Simulation summary

ReW₃SSe₇ (P1, No. 1), W-site Sc (Sc_W) (next to 2 S and 4 Se), sublattice concentration 1/6 / HSE06+D3(BJ) / average DOS within approximately ±0.4 eV of the Fermi level 0.264 states/eV per atom
MgAu6In (P-6m2), neutral O interstitial, 24-atom cell / optB88-vdW / average DOS within approximately ±0.4 eV of the Fermi level 0.295 states/eV per atom
ordered BaIn₂.₅Al₁.₅ (P4̄m2, No. 115), neutral vacant Al site (Va_Al) (5-fold site), 30-site supercell / r²SCAN+SOC / average DOS within approximately ±0.4 eV of the Fermi level 0.328 states/eV per atom
Fe₄Y₃Si₄ (I4̄3m, No. 217) / r²SCAN+rVV10 / average DOS within approximately ±0.4 eV of the Fermi level 0.811 states/eV per atom
Ta2AgAl3 (P63/mmc) / r²SCAN+SOC / average DOS within approximately ±0.4 eV of the Fermi level 0.250 states/eV per atom
SrMg6Ge2 (P4/mmm), As substituting for Ge, 1 in 8 / rVV10 / average DOS within approximately ±0.4 eV of the Fermi level 0.358 states/eV per atom
Nb₃CN₂ (Immm, No. 71), neutral vacant Nb site (Va_Nb) (site 1 of 2), 30-site supercell / r2SCAN meta-GGA / average DOS within approximately ±0.4 eV of the Fermi level 0.353 states/eV per atom
Sc₃La₂ (R3̄m, No. 166), Sc-site Lu (Lu_Sc) (next to 3 La and 9 Sc), sublattice concentration 1/21 / DFT (PBEsol) / average DOS within approximately ±0.4 eV of the Fermi level 1.359 states/eV per atom
Zn₃Au₂Nb (P4/mmm, No. 123) / HSE06 hybrid DFT / average DOS within approximately ±0.4 eV of the Fermi level 0.335 states/eV per atom
MnSr₂O₃Cl (P4/nmm, No. 129) / r²SCAN+rVV10 / average DOS within approximately ±0.4 eV of the Fermi level 0.163 states/eV per atom / spin polarisation near the Fermi level 100 % / maximum local spin moment 3.425 Bohr magnetons
Al₃CuCo (R3m, No. 160), neutral vacant Co site (Va_Co), 35-site supercell / HSE06 hybrid DFT / average DOS within approximately ±0.4 eV of the Fermi level 0.312 states/eV per atom / spin polarisation near the Fermi level -14.11 % / M_tot per cell 11.04 Bohr magnetons / maximum local spin moment 1.840 Bohr magnetons
cubic perovskite OsBaO₃ / DFT (PBEsol) / average DOS within approximately ±0.4 eV of the Fermi level 0.639 states/eV per atom / spin polarisation near the Fermi level -1.60 % / maximum local spin moment 0.288 Bohr magnetons
Y₆PSe₃S₂ (C2/m, No. 12) / HSE06 hybrid DFT / average DOS within approximately ±0.4 eV of the Fermi level 0.318 states/eV per atom
Ti₃Ge (Pm3̄n, No. 223) / r2SCAN meta-GGA / average DOS within approximately ±0.4 eV of the Fermi level 1.333 states/eV per atom
Al₃Sc₉O₂ (P3̄m1, No. 164) / vdW-DF3-opt2 / average DOS within approximately ±0.4 eV of the Fermi level 0.868 states/eV per atom
AgAuSn (F-43m), neutral Sn-on-Ag antisite, 24-atom cell / DFT (PBEsol) / average DOS within approximately ±0.4 eV of the Fermi level 0.359 states/eV per atom
Ni₃Co₃FeMn (Pmmm, No. 47) / r2SCAN meta-GGA / average DOS within approximately ±0.4 eV of the Fermi level 0.689 states/eV per atom / spin polarisation near the Fermi level -55.30 % / maximum local spin moment 3.526 Bohr magnetons
Heusler Co₂MnSi (Fm3̄m, No. 225), Mn-site Rh (Rh_Mn), sublattice concentration 1/8 / HISS / average DOS within approximately ±0.4 eV of the Fermi level 0.271 states/eV per atom / spin polarisation near the Fermi level -0.61 % / M_tot per cell 42.01 Bohr magnetons / maximum local spin moment 3.666 Bohr magnetons
Ta₂TiC₂ (C2/c, No. 15), C-site O (O_C), sublattice concentration 1/12 / HSE03 / average DOS within approximately ±0.4 eV of the Fermi level 0.414 states/eV per atom
Ti₂WC₂Si (P6₃/mmc, No. 194), Si-site Ga (Ga_Si), sublattice concentration 1/8 / HSE12s / average DOS within approximately ±0.4 eV of the Fermi level 0.358 states/eV per atom
Pd₁₂Y₄PS₁₅ (R32, No. 155) / r2SCAN meta-GGA / average DOS within approximately ±0.4 eV of the Fermi level 0.259 states/eV per atom
zirconium ditelluride (C2/m, No. 12) / optB88-vdW / average DOS within approximately ±0.4 eV of the Fermi level 0.374 states/eV per atom
Sc₃YMg₃ (P6₃/m, No. 176) / DFT-LDA / average DOS within approximately ±0.4 eV of the Fermi level 1.419 states/eV per atom
Fe₂Y₃Ge₇ (P2/m, No. 10), Ge-site Si (Si_Ge) (site 4 of 4), sublattice concentration 1/14 / DFT (PBEsol) / average DOS within approximately ±0.4 eV of the Fermi level 0.565 states/eV per atom
V5Se4 (I4/m) / HISS / average DOS within approximately ±0.4 eV of the Fermi level 0.452 states/eV per atom
Al₈Ni₃ (C2/m, No. 12), neutral vacant Ni site (Va_Ni) (next to 12 Al), 33-site supercell / DFT (PBEsol) / average DOS within approximately ±0.4 eV of the Fermi level 0.468 states/eV per atom
tetragonal diiron boride (I4/mcm, No. 140) / DFT-LDA / average DOS within approximately ±0.4 eV of the Fermi level 0.737 states/eV per atom / spin polarisation near the Fermi level -26.06 % / maximum local spin moment 2.079 Bohr magnetons; vs experiment: ordered moment 1.9 μB (tetragonal CuAl2-type, for Fe)
Nb₆CN₅ (P6̄m2, No. 187) / r²SCAN+rVV10 / average DOS within approximately ±0.4 eV of the Fermi level 0.283 states/eV per atom
NbMoW12Al2 (C2/m) / HSE06 hybrid DFT / average DOS within approximately ±0.4 eV of the Fermi level 0.436 states/eV per atom / excess enthalpy over a mechanical mixture of R3̄m MoW₆Al and R3̄m NbW₆Al -0.700 meV per atom
epsilon-tantalum nitride (P6̄2m, No. 189), Ta-site Ag (Ag_Ta) (3-fold site), sublattice concentration 1/18 / mTASK / average DOS within approximately ±0.4 eV of the Fermi level 0.180 states/eV per atom
HfTi3Ga2 (Pmc21), neutral Ga vacancy (next to 1 Hf and 8 Ti), 24-atom cell / DFT (PBEsol) / average DOS within approximately ±0.4 eV of the Fermi level 1.233 states/eV per atom
cubic Rh₂CuO₄, O-site S (S_O), sublattice concentration 1/16 / HISS (remark: doubtful: the cell isn't fully relaxed) / average DOS within approximately ±0.4 eV of the Fermi level 0.000 states/eV per atom / M_tot per cell 4 Bohr magnetons / maximum local spin moment 0.798 Bohr magnetons